{"formula": "PbHgF3", "sg": "C2/m", "xc": "HSE06", "average volume per atom [Å³/atom]": 18.1}
{"formula": "Cs₈Co₂S₅I₃", "sg": "Cm", "xc": "r2SCAN+rVV10", "maximum atomic magnetic moment μ_max [Bohr magnetons]": 2.30, "net magnetization [T]": 0.02, "E(lowest non-FM order) − E(FM) [meV per magnetic atom]": -74}
{"formula": "BaSnB2Se6", "sg": "R-3", "xc": "r2SCAN+rVV10", "magnetic moment per atom [μB per atom]": 0.00}
{"formula": "BiSeBr", "sg": "Pnma", "xc": "vdW-DF3-opt2", "average volume per atom [Å³/atom]": 29.5}
{"formula": "IrO₂F₂", "sg": "Cc", "xc": "a study of an altermagnet's splitting in HSE06 (with r2SCAN's k-mesh correction)", "remark": "from a coarse k-mesh", "average altermagnetic splitting ⟨ΔE⟩ from HSE06 [eV]": 0.067}
{"formula": "RbMnCrTe₂", "sg": "I4̄m2", "xc": "r2SCAN+rVV10", "crystallographic density Dx [g/cm^3]": 5.09, "ΔE vs. competing phases [meV/atom]": 16, "crystal binding energy relative to isolated atoms [eV/atom]": 3.36}
{"formula": "K₅CuO₂S", "sg": "P4/mmm", "xc": "r2SCAN+rVV10", "formation energy [eV/atom]": -1.23}
{"formula": "Fe₂RuCl₆", "sg": "C2/m", "xc": "r2SCAN+rVV10", "formation energy [eV/atom]": -0.98}
{"formula": "La₂NiZn₅", "sg": "Amm2", "xc": "PBE", "magnetic moment per atom [μB per atom]": 0.00}
{"formula": "RbPbF₃", "sg": "Pna2₁", "xc": "r²SCAN", "crystallographic density Dx [g/cm^3]": 5.67, "crystal binding energy relative to isolated atoms [eV/atom]": 3.93}
{"formula": "Fr₂Sr₂BiAs", "sg": "Pmma", "xc": "r2SCAN+rVV10", "magnetic moment per atom [μB per atom]": 0.00}
{"formula": "Mn₂Ni₂IrGa₅", "sg": "P4/mmm", "xc": "r²SCAN", "formation energy [eV/atom]": -0.30}
{"formula": "suredaite (PbSnS₃)", "xc": "HSE06", "calculated smallest direct band-gap energy Eg,dir [eV]": 1.79, "observed": "band gap = 1.05 eV (orthorhombic)"}
{"formula": "CsBHBr3", "sg": "P21/c", "xc": "HSE06+D3", "average volume per atom [Å³/atom]": 28.3}
{"formula": "LiB₃O₄F₂", "sg": "P4̄", "xc": "rev-vdW-DF2", "crystallographic density Dx [g/cm^3]": 2.23, "ΔE vs. competing phases [meV/atom]": 160}
{"formula": "Na3CoF6", "sg": "P-1", "xc": "r2SCAN+U", "magnetic moment per atom [μB per atom]": 0.00}
{"formula": "FeCoPt₂", "sg": "R3̄m", "xc": "r2SCAN+rVV10", "maximum atomic magnetic moment μ_max [Bohr magnetons]": 3.16, "net magnetization [T]": 1.20, "absolute value of the spin polarization at EF [%]": 62, "E(lowest non-FM order) − E(FM) [meV per magnetic atom]": 42}
{"formula": "FeVO₃", "sg": "C2/m", "xc": "r2SCAN+rVV10", "formation energy [eV/atom]": -2.19}
{"formula": "NbS4", "sg": "C2/m", "xc": "HSEsol", "average volume per atom [Å³/atom]": 23.9}
{"formula": "CuAu7", "sg": "R3m", "xc": "r²SCAN", "formation energy [eV/atom]": 0.04}
{"formula": "CsMgAsO₄", "sg": "P2₁/c", "xc": "G₀W₀@r2SCAN", "calculated minimum direct gap minus fundamental gap from G0W0, excluding exciton binding [eV]": 0.07}
{"formula": "ZnWMoO₇", "sg": "P2₁", "xc": "r²SCAN", "magnetic moment per atom [μB per atom]": 0.00}
{"formula": "CsPF6", "sg": "R-3", "xc": "r2SCAN0", "average volume per atom [Å³/atom]": 15.9}
{"formula": "K₃CuCl₅", "sg": "C2/c", "xc": "r2SCAN+rVV10", "crystallographic density Dx [g/cm^3]": 2.54, "ΔE vs. competing phases [meV/atom]": 43, "crystal binding energy relative to isolated atoms [eV/atom]": 3.26}
{"formula": "Li₈SnB", "sg": "I4/mmm", "xc": "PBE", "magnetic moment per atom [μB per atom]": 0.00}
{"formula": "Si2O3ClF", "sg": "P3", "xc": "r²SCAN", "ion-clamped dielectric constant": 2.06}
{"formula": "Li₂N₃", "sg": "Pm3̄", "xc": "r²SCAN", "average volume per atom [Å³/atom]": 12.0}
{"formula": "CaFe₂F₆", "sg": "Fddd", "xc": "r2SCAN+U", "formation energy [eV/atom]": -3.05}
{"formula": "BaSr₅Sn₃", "sg": "Imm2", "xc": "PBE", "average volume per atom [Å³/atom]": 44.4}
{"formula": "Cs₃AuSe", "sg": "R3c", "xc": "r2SCAN+rVV10", "crystallographic density Dx [g/cm^3]": 4.27, "ΔE vs. competing phases [meV/atom]": 139, "crystal binding energy relative to isolated atoms [eV/atom]": 2.55}
{"formula": "Na3Pd2Sb", "sg": "Amm2", "xc": "r²SCAN", "crystallographic density Dx [g/cm^3]": 5.16, "ΔE vs. competing phases [meV/atom]": 127, "crystal binding energy relative to isolated atoms [eV/atom]": 2.66, "Fermi-level density of states [per eV per atom]": 0.21}
{"formula": "TlBiP₂S₆", "sg": "P2₁", "xc": "HSE06", "calculated energy gap [eV]": 2.65, "observed": "band gap = 1.81 eV (optical)"}